DFT results

## PtSe4Sn [P2/m]
r²SCAN results
density of states within about 0.2 eV of the Fermi energy: 0.325 states/eV per atom

## Pt5Au [P4/mmm], +2.4% biaxial strain in the (001) plane
optB88-vdW results
density of states within about 0.2 eV of the Fermi energy: 1.523 states/eV per atom
⟨σ_∥⟩ (tension positive): 2.460 GPa

## Au3Pt2Y [Imm2]
DFT-LDA results
density of states within about 0.2 eV of the Fermi energy: 0.281 states/eV per atom

## MoNb5 [Cmmm]
WC results
density of states within about 0.2 eV of the Fermi energy: 1.245 states/eV per atom

## As2BaCu2Sr [P-3m1]
r²SCAN results
density of states within about 0.2 eV of the Fermi energy: 0.096 states/eV per atom
polycrystalline shear modulus in the Voigt-Reuss-Hill approximation: 41.55 GPa
isotropic Young's modulus in the Voigt–Reuss–Hill (VRH) scheme: 101.5 GPa
elastic constant C11: 132.7 GPa
elastic constant C12: 31.48 GPa
elastic constant C13: 33.15 GPa

## MoP5Ta2Zr2 [P-6m2]
LDA+SOC results
density of states within about 0.2 eV of the Fermi energy: 0.607 states/eV per atom

## Co2NbZn [Fm-3m], biaxially strained by +2.4% in the (001) plane, cell otherwise fixed
optB88-vdW results
density of states within about 0.2 eV of the Fermi energy: 0.671 states/eV per atom
mean Fermi velocity ⟨v_F⟩: 2.253 10⁵ m/s
spin polarization near E_F: 56.52 %
largest on-site spin moment: 0.550 μB

## GaInSn2 [P4/mmm]
optPBE-vdW results
density of states within about 0.2 eV of the Fermi energy: 0.491 states/eV per atom
mean Fermi velocity ⟨v_F⟩: 11.31 10⁵ m/s

## AgCd [P4/nmm]
WC results
density of states within about 0.2 eV of the Fermi energy: 0.260 states/eV per atom
mean Fermi velocity ⟨v_F⟩: 12.62 10⁵ m/s

## AlC4HfTa2 [Pmmm]
LAK results
density of states within about 0.2 eV of the Fermi energy: 0.175 states/eV per atom

## B2CNi2Y [I4/mmm], -1.2% equibiaxial strain in (100)
r²SCAN results
density of states within about 0.2 eV of the Fermi energy: 0.467 states/eV per atom
intraband plasma frequency ω_p (isotropic average): 4.758 eV
orientationally averaged ρλ figure of merit: 9.943 10⁻¹⁶ Ω m²
strain energy per atom: 2.548 meV/atom
⟨σ_∥⟩ (tension positive): -3.521 GPa
experiment: unstrained B2CNi2Y (I4/mmm): plasma energy 4.25 eV (reflectance and EELS)

## GaLaPd2 [P6_3/mmc]
DFT-LDA results
density of states within about 0.2 eV of the Fermi energy: 0.496 states/eV per atom